## CeCoGe3 (cerium cobalt germanide) (I4mm), uniaxially strained by +0.5% along [100]
r²SCAN results
lattice constant c: 9.678 Å
density: 7.755 g/cm³
mean distance to the nearest neighbour: 2.454 Å
shortest distance from Ce to its first shell of neighbours: 3.094 Å
longest distance from Ce to its first shell of neighbours: 3.471 Å
mean transverse strain: -0.130 %
lab value: unstrained CeCoGe3 (BaNiSn3 type, I4mm): c = 9.835 Å

## intermetallic HfFeGa5 (P4/mmm), uniaxially strained by -2.4% along [100]
r²SCAN results
lattice constant c: 6.688 Å
density: 8.921 g/cm³
mean distance to the nearest neighbour: 2.520 Å
shortest distance from Ga to its first shell of neighbours: 2.374 Å
longest distance from Ga to its first shell of neighbours: 2.898 Å
mean transverse strain: 0.552 %

## LiF2 (lithium fluoride) (P-1)
PBEsol results
remark: doubtful
lattice constant c: 7.392 Å

## ordered Sn0.6Ge0.4Se2 (P-3m1)
rVV10 results
remark: doubtful
lattice constant c: 28.86 Å

## intermetallic PrIrPt (Imma), uniaxially strained by -3% along [100]
PBEsol results
remark: doubtful
lattice constant c: 7.692 Å
density: 16.33 g/cm³
shortest distance from Ir to its first shell of neighbours: 2.682 Å
mean transverse strain: 0.924 %

## α-Pt2Si, +1.2% (100) biaxial strain
r²SCAN results
lattice constant c: 6.036 Å
density: 14.84 g/cm³
mean distance to the nearest neighbour: 2.466 Å
shortest distance from Si to its first shell of neighbours: 2.466 Å
longest distance from Si to its first shell of neighbours: 2.496 Å
strain normal to the (100) plane: -1.397 %
lab value: unstrained Pt2Si (ZrH2 type, I4/mmm): a = 3.93, c = 5.92 Å; unstrained Pt2Si (α, ZrH2 type, I4/mmm): density = 15.196 g/cm³ (at 34 at.% Si, X-ray density)

## Al5P4As (I-4m2), -3.6% uniaxial strain along [100]
r²SCAN results
lattice constant c: 28.01 Å
density: 2.699 g/cm³
mean distance to the nearest neighbour: 2.358 Å
shortest distance from As to its first shell of neighbours: 2.409 Å
longest distance from As to its first shell of neighbours: 2.427 Å
mean transverse strain: 0.867 %

## intermetallic Ta4Au (I4/m), +1% (110) biaxial strain
r²SCAN results
lattice constant c: 3.526 Å
density: 16.98 g/cm³
mean distance to the nearest neighbour: 2.836 Å
shortest distance from Au to its first shell of neighbours: 2.895 Å
longest distance from Au to its first shell of neighbours: 3.526 Å
strain normal to the (110) plane: -1.116 %

## Cu2ZnGeTe4 (I-4), +2% uniaxial strain along [100]
r²SCAN results
lattice constant c: 11.91 Å
density: 5.886 g/cm³
mean distance to the nearest neighbour: 2.585 Å
shortest distance from Te to its first shell of neighbours: 2.559 Å
longest distance from Te to its first shell of neighbours: 2.650 Å
mean transverse strain: -0.692 %
lab value: unstrained Cu2ZnGeTe4 (stannite, I-42m): density = 6.067 g/cm³ (300 K, X-ray)

## intermetallic Hf3Fe2Ni (P4/mmm), uniaxially strained by +1% along [100]
r²SCAN results
lattice constant c: 9.522 Å
density: 12.62 g/cm³
mean distance to the nearest neighbour: 2.715 Å
shortest distance from Fe to its first shell of neighbours: 2.710 Å
longest distance from Fe to its first shell of neighbours: 2.713 Å
mean transverse strain: -0.265 %

## RbCl2F (P4/mmm), -0.5% uniaxial strain along [100]
HSE06 results
lattice constant c: 7.010 Å
density: 2.616 g/cm³
mean distance to the nearest neighbour: 2.341 Å
shortest distance from Cl to its first shell of neighbours: 2.028 Å
longest distance from Cl to its first shell of neighbours: 2.028 Å
mean transverse strain: 0.109 %

## V2MoO8 (vanadium molybdenum oxide) (Cm)
r²SCAN results
remark: doubtful: two programs disagree under PBEsol
lattice constant c: 4.260 Å

## Hf2SnSb3 (hafnium tin antimonide) (P-4m2), +2.25% (100) biaxial strain
r²SCAN results
lattice constant c: 8.857 Å
density: 9.520 g/cm³
mean distance to the nearest neighbour: 3.006 Å
shortest distance from Sn to its first shell of neighbours: 2.879 Å
longest distance from Sn to its first shell of neighbours: 3.124 Å
strain normal to the (100) plane: -1.725 %

## CdHgS2 (I-42d), +1% biaxial strain in the (100) plane
HSE06 results
lattice constant c: 11.94 Å
density: 6.054 g/cm³
mean distance to the nearest neighbour: 2.557 Å
shortest distance from S to its first shell of neighbours: 2.553 Å
longest distance from S to its first shell of neighbours: 2.569 Å
strain normal to the (100) plane: -1.458 %

## ordered KI0.25Cl0.25Br0.5 (I-4), +2.25% (001) biaxial strain
PBEsol results
remark: doubtful
lattice constant c: 13.46 Å

## intermetallic LaAu2Cd2 (I4/mmm)
PBEsol results
remark: doubtful
lattice constant c: 13.08 Å

## WNi4 (I4/m), -1% uniaxial strain along [100]
r²SCAN results
lattice constant c: 3.531 Å
density: 12.27 g/cm³
mean distance to the nearest neighbour: 2.500 Å
shortest distance from Ni to its first shell of neighbours: 2.497 Å
longest distance from Ni to its first shell of neighbours: 2.544 Å
mean transverse strain: 0.384 %
lab value: unstrained WNi4 (tetragonal b.c., ordered, I4/m): a = 5.73, c = 3.553 Å (X-ray diffraction)

## shcherbinaite (V2O5)
rVV10 results
remark: doubtful
lattice constant c: 4.315 Å
lab value: a = 11.493, b = 3.562, c = 4.369 Å (powder X-ray diffraction, on the paper's own axes)

## Sc2S (scandium sulfide) (P4/nmm), -0.75% (100) biaxial strain
r²SCAN results
lattice constant c: 9.106 Å
density: 3.322 g/cm³
mean distance to the nearest neighbour: 2.540 Å
shortest distance from Sc to its first shell of neighbours: 2.527 Å
longest distance from Sc to its first shell of neighbours: 2.595 Å
strain normal to the (100) plane: 0.595 %

## tetragonal SrCuO2, uniaxially strained by +1.5% along [100]
r²SCAN results
lattice constant c: 3.443 Å
density: 5.743 g/cm³
mean distance to the nearest neighbour: 2.114 Å
shortest distance from Cu to its first shell of neighbours: 1.940 Å
longest distance from Cu to its first shell of neighbours: 1.982 Å
mean transverse strain: -0.419 %
lab value: unstrained SrCuO2 (Cmcm): density = 5.32 g/cm³ (single crystal, X-ray density); unstrained SrCuO2 (P4/mmm): a = 3.928, c = 3.433 Å

## BaRh2GaAs (I4mm), -1% biaxial strain in the (100) plane
r²SCAN results
lattice constant c: 11.98 Å
density: 7.685 g/cm³
mean distance to the nearest neighbour: 2.621 Å
shortest distance from Rh to its first shell of neighbours: 2.412 Å
longest distance from Rh to its first shell of neighbours: 2.460 Å
strain normal to the (100) plane: 0.701 %

## rhombohedral Al4C3 (R-3m), -2.4% uniaxial strain along [11-20]
r²SCAN results
lattice constant c: 24.98 Å
density: 3.030 g/cm³
mean distance to the nearest neighbour: 1.952 Å
shortest distance from Al to its first shell of neighbours: 1.914 Å
longest distance from Al to its first shell of neighbours: 2.199 Å
mean transverse strain: 0.517 %
lab value: unstrained Al4C3 (D7_1 type, R-3m): a = 3.33, c = 24.98 Å; unstrained Al4C3 (R-3m): density = 2.99 g/cm³ (specific gravity)

## MgCN2 (R-3m), uniaxially strained by -2% along [11-20]
r²SCAN results
lattice constant c: 14.15 Å
density: 2.503 g/cm³
mean distance to the nearest neighbour: 1.462 Å
shortest distance from N to its first shell of neighbours: 1.225 Å
longest distance from N to its first shell of neighbours: 1.225 Å
mean transverse strain: 0.378 %
lab value: unstrained MgCN2 (R-3m): a = 3.273, c = 14.128 Å (powder X-ray diffraction)

## AgCuAl2Te4 (I-4), +2% biaxial strain in the (100) plane
r²SCAN results
lattice constant c: 12.36 Å
density: 5.184 g/cm³
mean distance to the nearest neighbour: 2.645 Å
shortest distance from Te to its first shell of neighbours: 2.613 Å
longest distance from Te to its first shell of neighbours: 2.786 Å
strain normal to the (100) plane: -2.392 %

## Y2LuAlO6 (yttrium lutetium aluminum oxide) (R-3), +2% (10-10) biaxial strain
r²SCAN results
lattice constant c: 13.60 Å
density: 6.349 g/cm³
mean distance to the nearest neighbour: 2.024 Å
shortest distance from Lu to its first shell of neighbours: 2.190 Å
longest distance from Lu to its first shell of neighbours: 2.224 Å
strain normal to the (10-10) plane: -1.032 %

## LiAg2SbS4 (I-4), uniaxially strained by -0.5% along [110]
HSE06 results
lattice constant c: 11.26 Å
density: 4.171 g/cm³
mean distance to the nearest neighbour: 2.419 Å
shortest distance from Sb to its first shell of neighbours: 2.353 Å
longest distance from Sb to its first shell of neighbours: 2.353 Å
mean transverse strain: 0.178 %

## ZnSiN2 (R3m), -0.5% biaxial strain in the (10-10) plane
r²SCAN+D3(BJ) results
lattice constant c: 15.42 Å
density: 4.898 g/cm³
mean distance to the nearest neighbour: 1.766 Å
shortest distance from Si to its first shell of neighbours: 1.638 Å
longest distance from Si to its first shell of neighbours: 1.638 Å
strain normal to the (10-10) plane: 0.356 %

## AgSn3 (R-3m)
r²SCAN results
remark: doubtful
lattice constant c: 19.13 Å

## BaSbO3 (R-3), -0.75% biaxial strain in the (11-20) plane
HSE06 results
lattice constant c: 14.51 Å
density: 6.777 g/cm³
mean distance to the nearest neighbour: 2.178 Å
shortest distance from O to its first shell of neighbours: 1.996 Å
longest distance from O to its first shell of neighbours: 2.248 Å
strain normal to the (11-20) plane: 0.721 %

## CaCuO2 (P4/mmm), +1% biaxial strain in the (100) plane
r²SCAN results
lattice constant c: 3.196 Å
density: 4.776 g/cm³
mean distance to the nearest neighbour: 2.058 Å
shortest distance from Cu to its first shell of neighbours: 1.906 Å
longest distance from Cu to its first shell of neighbours: 1.936 Å
strain normal to the (100) plane: -0.576 %
lab value: unstrained CaCuO2 (tetragonal, P4/mmm): a = 3.85, c = 3.16 Å

## SrZn2GaSi (strontium zinc gallium silicide) (I4mm), uniaxially strained by +0.8% along [100]
r²SCAN results
lattice constant c: 10.65 Å
density: 5.376 g/cm³
mean distance to the nearest neighbour: 2.671 Å
shortest distance from Ga to its first shell of neighbours: 2.483 Å
longest distance from Ga to its first shell of neighbours: 2.588 Å
mean transverse strain: -0.167 %

## ZrS2 (zirconium sulfide) (P6_3mc), uniaxially strained by +3% along [11-20]
HSE06+D3 results
lattice constant c: 12.02 Å
density: 3.608 g/cm³
mean distance to the nearest neighbour: 2.547 Å
shortest distance from Zr to its first shell of neighbours: 2.547 Å
longest distance from Zr to its first shell of neighbours: 2.575 Å
mean transverse strain: -0.592 %
lab value: unstrained ZrS2 (hexagonal, P-3m1): density = 3.82 g/cm³ (298 K)